First-principles data

Compound & Space group & System & Method & Remark & Result & lab value \\
\hline
WRuCoNi & Pmmm & +3% biaxial strain in the (001) plane, other dimensions held & DFT-HSE06 & - & net magnetic moment μ 0.45 μB per atom & - \\
palladium monogermanide & No. 198 & in the NiGe lattice & MS-PBEl & doubtful: the average over energy may be far from the value at the Fermi level itself, and can even change the other way & mean density of states in a window of roughly ±0.2 eV centred on E$_{F}$ 0.247 states/eV per atom & - \\
Cd$_{5}$STe$_{4}$ & No. 160 & -0.8% uniaxial deformation along [1$\bar{1}$00] & Stillinger-Weber (force field) & without LO-TO splitting & highest optical phonon frequency at Γ 333 cm-1 & - \\
AgTi & No. 51 & +2.4% (010) biaxial strain & PET-OMat-S (machine-learned potential) & without LO-TO splitting & highest optical phonon frequency at Γ 184 cm-1 & - \\
Pb$_{7}$S$_{2}$Se$_{3}$Te$_{2}$ & No. 160 & - & DFT-PBEsol & - & theoretical smallest valence-to-conduction band gap at the same k-point 0.870 eV & - \\
GdNi2B2C & I4/mmm & - & DFT-PBEsol & - & ρ 8.002 g/cc; mean NN distance 1.851 Å; cell length a 3.542 Å; cell length c 10.20 Å; ⟨d$_{NN}$⟩ (Gd site, 4-fold coordination) 2.505 Å & a = 3.575, c = 10.354 Å (diffraction) \\
Au$_{2}$Sc$_{2}$C & No. 166 & - & DFT-PBEsol & - & bulk modulus K 120 GPa & - \\
ilmenite-type zinc metasilicate & - & - & SevenNet-0 (machine-learned potential) & - & atomic volume 9.4 Å³ per atom & ZnSiO3 (C2/c): volume = 11.05 Å³/atom (diffraction) \\
AuNb$_{7}$ & No. 123 & under 4 GPa pressure & DFT-HSE06 & without LO-TO splitting & highest optical phonon frequency at Γ 256 cm-1 & - \\
Cu$_{2}$NiRh & No. 225 & - & PET-OMat-S (machine-learned potential) & - & C$_{11}$ 165.0 GPa; C$_{12}$ 177.3 GPa; C$_{44}$ 101.6 GPa & - \\
Li2TlAlSe4 & I-4 & -3% biaxial strain in the (001) plane, other dimensions held & DD-PBE0 & - & theoretical smallest valence-to-conduction band gap at the same k-point 2.592 eV & - \\
ε-SnCu$_{3}$ & No. 59 & strained +1.5% in shear between [010] and [100] & DFT-r2SCAN & - & mean density of states in a window of roughly ±0.2 eV centred on E$_{F}$ 0.257 states/eV per atom; strain energy 0.664 meV/atom; shear stress 0.971 GPa & - \\